CdSb2 [P-3m1] | r2SCAN meta-GGA (remark: doubtful) | mean Fermi velocity ⟨v<sub>F</sub>⟩: 8.134 10⁵ m/s
chromium disulfide [R3m], two-dimensional (2D) nanosheet, thickness of 2 layers | DFT-LDA | conduction-band effective mass: 0.88 m0
ordered Zr<sub>0.5</sub>Ti<sub>0.5</sub>Ge<sub>0.5</sub>Si<sub>1.5</sub> (100) [C2], slab thickness = 8.7 Å | r2SCAN+rVV10 | WF: 4.13 eV
intermetallic Cu<sub>8</sub>Li<sub>3</sub>Zn<sub>3</sub> [C2/m] | DFT (PBEsol) | E<sub>form</sub>: -0.08 eV atom⁻¹
La<sub>2</sub>AuP<sub>2</sub>O (110) [C2/m], slab thickness = 11.9 Å | r2SCAN+D3(BJ) | surface formation energy: 1.40 J/m²
LaSmN2 [P4/mmm] | r2SCAN+SOC | largest on-site spin moment: 4.929 μB | maximum absolute local orbital moment: 0.645 μB
intermetallic Sr<sub>5</sub>InGa<sub>5</sub> [P-6m2], neutral Ga vacancy (V<sub>Ga</sub>) (4-fold site), supercell of 33 atoms | HSE06 hybrid DFT | D(E) averaged from about 0.4 eV below to about 0.4 eV above E<sub>F</sub>: 0.446 states/eV per atom
Cs<sub>4</sub>IrS<sub>3</sub>O [P1] | HSEsol (remark: not the ground state) | magnetic moment: 0.33 Bohr magnetons per atom
Ti8PbO9 [R3m], middle pair | HSE06 hybrid DFT (remark: doubtful: it includes the strain energy of another functional's geometry) | defect pairing energy (negative when pairing is favourable): -0.924 eV
silver orthothiophosphate [Pmn2<sub>1</sub>], I at the S position (I<sub>S</sub>) (site 2 of 3), 1 out of 16 | DFT-LDA (remark: doubtful: it includes the strain energy of another functional's geometry) | substitution energy E<sub>sub</sub>: 0.81 eV
Fe7Co [P-6m2], (11-20) surface, 6.1 Å film | HSE06 hybrid DFT (remark: doubtful) | WF: 3.71 eV
intermetallic CaMg<sub>3</sub> [P6<sub>3</sub>/mmc], Hf at the Ca position (Hf<sub>Ca</sub>), 1 out of 12 | DFT (PBEsol) | substitution energy E<sub>sub</sub>: 1.13 eV
MgMnHfSe<sub>4</sub> (magnesium manganese hafnium selenide) [Imma], Bi at the Mn position (Bi<sub>Mn</sub>), 1 out of 4 | B3PW91 (remark: doubtful: the moment doesn't fit the electron count, so bands are partly filled on this k-mesh) | calculated maximum bandgap in the neighbourhood of the Fermi energy: 1.032 eV | calculated HOMO-LUMO gap: 0.000 eV | cell spin magnetic moment: 5 μB | largest on-site spin moment: 4.467 μB
TiTe2 [P63mc], sheet, 4 layers | vdW-DF3-opt1 (remark: doubtful: the result may have an error that comes from the set-up or the analysis) | WF: 5.10 eV; vs experimental value: TiTe2 (1T-CdI2 type, P-3m1): work function 5.5 eV ((001) face, very-low-energy electron diffraction)
Pd2Au8Al [C2/m] | HSEsol | calculated E<sub>g</sub>: 0.00 eV
AlICl<sub>6</sub> [P2<sub>1</sub>], Br at the I position (Br<sub>I</sub>), 1 out of 6 | rVV10 | substitution energy E<sub>sub</sub>: 1.10 eV